compound & space group & system & method & remark & result & experimental value \\
\hline
Th$_{2}$CdZnAs$_{2}$N$_{2}$ (0001) & R-3m, rhombohedral & against: TiO2 & r2SCAN+rVV10 & - & ionisation potential from a semi-local functional 4.76 eV; depth of the conduction band minimum below the vacuum level in semilocal DFT 3.99 eV & - \\
Co$_{2}$VN$_{3}$ & Imm2, orthorhombic & - & DFT (r2SCAN) & - & D$_{calc}$ 5.52 g/cm3; energy relative to competing phases 75 meV atom⁻¹; cohesive energy of the solid 5.13 eV atom⁻¹; total density of states (TDOS) at E$_{F}$ 0.11 per eV per atom & - \\
LiBiO3 & Pnna & - & hybrid DFT (HSE06) & with spin-orbit coupling & energy relative to competing phases 35 meV atom⁻¹ & - \\
(10-1)-oriented TbIr2P surface & #14 & - & DFT (r2SCAN) & - & surface formation energy 1.48 J m-2 & - \\
ordered InAs$_{0.6}$P$_{0.4}$ & C2, monoclinic & - & hybrid DFT (HSE06) & - & calculated band gap E$_{g}$ 0.73 eV & InAs0.6P0.4 (alloy, F-43m): band gap 0.79 eV (film, 77 K, photoluminescence) \\
AgMg$_{2}$ZnGaTe$_{5}$ & C222$_{1}$, orthorhombic & - & r2SCAN+rVV10 & - & net spin moment 0.00 Bohr magnetons per atom & - \\
Sc2Te3 & P2/m & - & r2SCAN+rVV10 & - & D$_{calc}$ 5.25 g/cm3; energy relative to competing phases 28 meV atom⁻¹; cohesive energy of the solid 4.60 eV atom⁻¹ & Sc2Te3 (phase not stated): density 5.29 g/cm³, cohesive energy 4.38 eV per atom (heats of formation) \\
Sm2MgZrO6 & P21/c & (11-2) surface, against: GaAs & band alignment (HSE06, as a correction to r2SCAN) & 4f levels left out & HSE06 CBO vs. GaAs 2.36 eV; HSE06 hole injection barrier from GaAs 2.34 eV; HSE06 limiting barrier height from GaAs at the most stable surface 2.34 eV & - \\
Li7Cu(SO4)4·4H2O & P1 & - & DFT (r2SCAN) & - & cell volume per atom 10.3 Å³ per atom & - \\
Mg$_{2}$Sc$_{2}$O$_{5}$ & Cmcm, orthorhombic & - & hybrid DFT (HSE06) & - & calculated minimum direct energy gap 5.48 eV & - \\
MgUHf22O24N16 & Pm & - & r2SCANh & - & calculated band gap E$_{g}$ 3.08 eV & - \\
NaWO$_{3}$ & R-3c, rhombohedral & - & DFT (r2SCAN) & - & bulk modulus B 152 GPa & - \\
CsLiCdTe$_{2}$ & Cccm, orthorhombic & - & r2SCAN+rVV10 & - & net spin moment 0.00 Bohr magnetons per atom & - \\
AlZr$_{4}$N$_{3}$ & P6$_{3}$/mmc, hexagonal & - & DFT (r2SCAN) & - & cell volume per atom 14.2 Å³ per atom & - \\
Mg$_{2}$SnSeI$_{4}$ & Cmcm, orthorhombic & - & DFT (r2SCAN) & - & net spin moment 0.00 Bohr magnetons per atom & - \\
NaPrO2 & I41/amd & - & r2SCAN+rVV10 & - & CBM effective mass 0.42 m_0 & - \\